Computed values

[AM05] NiAs-type MgTe (P63/mmc), +0.5% biaxial strain in the (0001) plane: volume = 26.1 Å³ per atom; vs experiment: unstrained MgTe (P63mc): volume 33.00 Å³/atom (diffraction)
[HSE06+D3(BJ)] stannic sulfide (SnS2) (R-3m), -1.6% equibiaxial strain in (0001): volume = 21.3 Å³ per atom
[DFT-PBEsol] Ti4IrAg (P4/mmm), at 2 GPa: volume = 15.7 Å³ per atom
[DFT-r2SCAN] Ir3Ru (Pm-3m): volume = 14.0 Å³ per atom
[optB88-vdW] Cs1 Se4 Tl1 Y2 (P-6m2): volume = 30.6 Å³ per atom
[DFT-HSE06] Ca2Al2S5 (Ima2): volume = 21.1 Å³ per atom
[OFR2] Au2 Mg1 Si1 Te4 (I-42m): volume = 29.9 Å³ per atom
[BEEF-vdW] Al1 Ba1 Hf1 Ir1 (F-43m): volume = 20.9 Å³ per atom
[DFT-PBEsol] In2 Sb1 Se1 (P4/mmm): volume = 25.9 Å³ per atom
[DFT-r2SCAN] BaSr3S4 (Cmmm): volume = 29.0 Å³ per atom
[DFT-PBEsol] C2 Ir1 (Immm): volume = 9.8 Å³ per atom
[PBEsol+D3] Cs3Cu3As2 (R-3m): volume = 28.2 Å³ per atom
[DFT (LDA)] Co1 In4 Ni3 (Im-3m) (remark: doubtful): volume = 14.4 Å³ per atom
[DFT-PBEsol] ordered LiNaS0.5Te0.5 (P4mm): volume = 22.4 Å³ per atom
[DFT-PBEsol] Ac1 Li4 Na2 P4 Sc1 (C2/m): volume = 17.9 Å³ per atom
[PET-OMat-S (machine-learned potential)] Pb3 Se4 Sn1 (C2/m): volume = 29.5 Å³ per atom
[DFT-PBEsol] Cu1 Li1 Pd6 Pt4 (I4/mmm): volume = 14.1 Å³ per atom
[DFT-HSE06] Cu1 Na2 S2 Se2 Si1 (Fmm2): volume = 23.8 Å³ per atom
[DFT-r2SCAN] Ge1 Li1 Rh1 Zr1 (F-43m): volume = 15.1 Å³ per atom
[DFT-r2SCAN] Ca2ZnAs2 (Cmc21): volume = 23.7 Å³ per atom
[DFT-HSE06] ordered AgGaSe0.5Te1.5 (C2): volume = 29.4 Å³ per atom
[DFT-PBEsol] cubic perovskite CsYbCl3 (remark: doubtful): volume = 29.6 Å³ per atom
[DFT-r2SCAN] Sr2PdO3 (Immm): volume = 15.1 Å³ per atom; vs experiment: volume 15.05 Å³/atom (diffraction)
[PET-OMAD-S (machine-learned potential)] BeAg2PbS4 (I-4): volume = 21.2 Å³ per atom